Q: What does DFT (r2SCAN) give for WV2O8 (space group P1, #1)?
A: The calculated lowest direct bandgap is 1.746 eV.

Task: estimate the DFT (LDA) result for Al2In4Y3 (space group C2/m, #12).
Answer: formation energy from the elements -0.53 eV atom⁻¹

Q: What does hybrid DFT (HSE06) give for Ga6Rh5Mn (space group Immm, #71) (with the lattice vectors of MnCo5Ga6)?
A: The calculated bandgap energy is 0.00 eV.

Q: What does DFT-PBEsol give for Cu4Ag3InCo2 (space group Amm2, #38)?
A: The V/N is 13.7 Å3/atom.

Q: What does DFT-PBEsol give for Ti5C4N (space group Immm) (+2.25% biaxial strain in the (010) plane)?
A: The calculated bandgap energy is 0.00 eV.

Task: estimate the HSE12 result for PtCoMnMg (space group P-43m, #215).
Answer: near-Fermi-level density of states (DOS, window half-width ≈ 0.4 eV) 0.371 states/eV per atom, spin polarisation of the electronic states near the Fermi level -41.49 % and maximum spin magnetic moment on a single atom 3.996 μ_B

Q: What does rVV10 give for carbon diselenide (space group Pbcn, #60) (remark: doubtful)?
A: The me* is 0.96 m_e.

Task: estimate the HSE06+D3 result for Ne (space group Fm-3m).
Answer: calculated lowest direct bandgap 14.71 eV, G_VRH 2.29 GPa, Hill Young's modulus EH 5.95 GPa, elastic constant C11 6.92 GPa, elastic constant C12 4.02 GPa and elastic constant C44 3.10 GPa
As measured, Ne (Fm-3m) has a band gap of 21.58 eV (at an unstated temperature, by optical transmission, on a film).

Q: What does DFT-PBEsol give for CrCs4GeBr12 (space group R-3m, #166) (+3% [0001] uniaxial strain)?
A: The near-Fermi-level density of states (DOS, window half-width ≈ 0.4 eV) is 0.777 states/eV per atom, the spin polarisation of the electronic states near the Fermi level is 29.48 %, the maximum spin magnetic moment on a single atom is 2.162 μ_B, the total energy per atom referenced to zero strain is 1.550 meV per atom and the tension-positive uniaxial stress is 0.487 GPa.

Task: estimate the HSE06+D3 result for C2H2Cl4 (space group P21/c, #14).
Answer: lattice parameter a 6.537 Å, b 6.316 Å, c-axis lattice parameter 7.627 Å, theoretical density 1.846 g/cm3, mean NN distance 1.425 Å and β angle of the conventional unit cell 106.5 degrees

Q: What does vdW-DF2 give for SnRbCsI6 (space group P4/nmm, #129)?
A: The calculated bandgap energy is 0.00 eV.

Q: What does revTPSS give for Ca2CoPt3 (space group R-3m) (remark: not the ground state)?
A: The total magnetic moment per atom is 0.31 μ_B/atom.

Task: estimate the hybrid DFT (HSE06) result for B4NP2As (space group P3m1, #156).
Answer: calculated bandgap energy 0.93 eV

Q: What does MS-B86bl give for SnPtTi (space group P63/mmc, #194) (with the lattice vectors of TiPtAl)?
A: The near-Fermi-level density of states (DOS, window half-width ≈ 0.2 eV) is 0.663 states/eV per atom.

Q: What does mTASK give for LaFCl2 (space group R3m, #160) (pressure: 8 GPa)?
A: The calculated lowest direct bandgap is 5.939 eV.

Task: estimate the DFT (r2SCAN) result for AgSn2Sb (space group Imma).
Answer: formation energy from the elements 0.16 eV atom⁻¹

Task: estimate the SevenNet-l3i5 (machine-learned potential) result for Sr2NaAuO4 (space group P4/mmm).
Answer: formation energy from the elements -1.79 eV atom⁻¹

Task: estimate the hybrid DFT (HSE06) result for Pb3Sr2O8 (space group C2/m, #12).
Answer: average Pb-site bond length (6 nearest neighbors) 2.186 Å

Q: What does DFT (LDA) give for tetragonal CHN (pressure: 1 GPa)?
A: The V/N is 9.9 Å3/atom.

Q: What does DFT (r2SCAN) give for WNbB2 (space group Amm2, #38)?
A: The near-Fermi-level density of states (DOS, window half-width ≈ 0.2 eV) is 0.352 states/eV per atom and the mean Fermi velocity ⟨vF⟩ is 6.165 10⁵ m/s.

Q: What does DFT (r2SCAN) give for Ru3V (space group I4/mmm, #139) (with the lattice vectors of VNi3)?
A: The near-Fermi-level density of states (DOS, window half-width ≈ 0.2 eV) is 0.741 states/eV per atom and the mean Fermi velocity ⟨vF⟩ is 6.126 10⁵ m/s.

Q: What does DFT-PBEsol give for BiSc3N2 (space group P63/mmc, #194)?
A: The V/N is 15.2 Å3/atom.

Q: What does r²SCAN+D3(BJ) give for sulfur (space group P3221, #154)?
A: The calculated bandgap energy is 2.23 eV.
Experiment gives S (native sulfur, Fddd) a band gap of 2.6 eV (approximate).

Q: What does DFT-PBEsol give for ruthenium(III) oxide (space group C2/m, #12) (with the lattice vectors of V2O3)?
A: The near-Fermi-level density of states (DOS, window half-width ≈ 0.2 eV) is 0.439 states/eV per atom.